Simulation summary

At the PBE0@PBE level, ordered Sn0.2Si0.8C [I-4, no. 82] (at 3 GPa) shows a theoretical direct band gap of 3.636 eV.

As measured, WO3 (P21/c) has a smallest direct gap of 3.5 eV (direct optical gap, photoelectrochemical). At the HSE06@PBE level, tetragonal tungstic oxide [P4/ncc, no. 130] shows a theoretical direct band gap of 2.386 eV.

At the DFT (r2SCAN) level, Al3Co4Si [R3, no. 146] (under biaxial strain of -0.8% in the (0001) plane) shows a DOS within ~0.2 eV of E_F of 0.666 states/eV per atom, a spin polarisation near the Fermi level of -33.55 % and a maximum local spin moment of 0.774 Bohr magnetons.

At the DFT-PBEsol level, Mo2Ti2S3Se5 [P3m1, no. 156] (remark: doubtful: it includes the strain energy of another functional's geometry) shows a formation energy from the elements of -0.92 eV per atom.

At the DFT (r2SCAN) level, PbGe3S4 [Pm, no. 6] (remark: doubtful: it includes the strain energy of another functional's geometry) shows a formation energy from the elements of -0.35 eV per atom.

At the PET-OMat-S+D3(BJ) (machine-learned potential) level, Zr4S5Se3 [P3m1] shows a Voigt–Reuss–Hill shear modulus of 27.26 GPa, a Hill-averaged Young's modulus of 66.49 GPa, a C11 of 120.7 GPa, a C12 of 26.16 GPa, a C13 of 11.85 GPa and a C33 of 50.44 GPa.

When unstrained CuAlO2 (R-3m) is measured, the static permittivity is 9.3 (single crystal, in the basal plane, infrared reflectance and fringe fit). According to DFT-PBEsol, delafossite copper(I) aluminate [R-3m, no. 166] (under biaxial strain of -1.6% in the (0001) plane) has an ε_s of 9.6.

At the DFT (LDA) level, Cd2HgF6 [Immm] shows a theoretical direct band gap of 1.736 eV.